rhombohedral yttrium monoaluminate (space group R-3c) / revPBE / volume: 10.6 Å³ per atom [observed: YAlO3 (P63/mmc): volume 12.34 Å³/atom (diffraction)]
cubic cobalt triantimonide (space group Im-3), under uniaxial strain of +1% in the [111] direction / MACE-MPA-0 (machine-learned potential) / volume: 23.9 Å³ per atom [observed: unstrained CoSb3 (Im-3): volume 23.05 Å³/atom (diffraction)]
hcp Ru (space group P63/mmc) / r²SCAN / volume: 13.5 Å³ per atom [observed: volume 13.55 Å³/atom (diffraction)]
tetragonal MoTi2VSi8 (space group P4/mmm) / PET-OMat-S (machine-learned potential) / volume: 13.8 Å³ per atom
rhombohedral ordered AlAs0.5P0.5 (space group R3m) / PBE+D3(BJ) / volume: 21.5 Å³ per atom
Mo2S2SeTe (space group P3m1), -3% biaxial strain in the (0001) plane / PBE+D3(BJ) / volume: 18.4 Å³ per atom
orthorhombic ordered InP0.25Sb0.75 (space group Pmm2) / GGA-PBEsol / volume: 32.1 Å³ per atom
trigonal ordered Ga0.75Al0.25As (space group P3m1) / MACE-MPA-0+D3(BJ) (machine-learned potential) / volume: 22.9 Å³ per atom
FeCo7 (space group P-6m2) / GGA-PBEsol / volume: 10.4 Å³ per atom
trigonal CuAl2 (space group P-3m1), (11-20) biaxial strain, ε = +1.5% / GGA-PBEsol / volume: 14.6 Å³ per atom [observed: unstrained CuAl2 (I4/mcm): volume 14.96 Å³/atom (diffraction)]
Li8VO5F (space group P63) / PBE+U / volume: 9.9 Å³ per atom
hexagonal SnPt2Li (space group P63/mmc), (0001) biaxial strain, ε = +1.5% / r²SCAN / volume: 17.9 Å³ per atom
trigonal ordered Ga0.5Al0.5As (space group P3m1) / PBEsol+D3(BJ) / volume: 22.4 Å³ per atom
monoclinic CuAgLiTe2 (space group C2/m) / PET-OMat-S (machine-learned potential) / volume: 27.0 Å³ per atom
monoclinic ordered Sn1.5Ge0.5SiN4 (space group Pm), (100) biaxial strain, ε = +1.5% / GGA-PBE / volume: 14.2 Å³ per atom
tetragonal ordered PbZr0.5Ti0.5O3 (space group P4mm), (001) biaxial strain, ε = +1.6% / GGA-PBEsol / volume: 13.6 Å³ per atom